{"compound": "A15 V3Ge", "space_group": "Pm-3n", "measured": "volume 13.55 Å³/atom (diffraction)", "method": "PET-OMATPES (a learned potential that was trained on r²SCAN), at its own relaxed structure and not DFT's", "volume [Å³ per atom]": 13}
{"compound": "wolframite NiWO4", "measured": "static permittivity 17.4 (298 K, eps11, at 5-500 kHz)", "method": "PBEsol+U", "remark": "on the crystal relaxed again in that, with a U of 6.2 eV on Ni and 6.2 eV on W", "static dielectric constant": 15}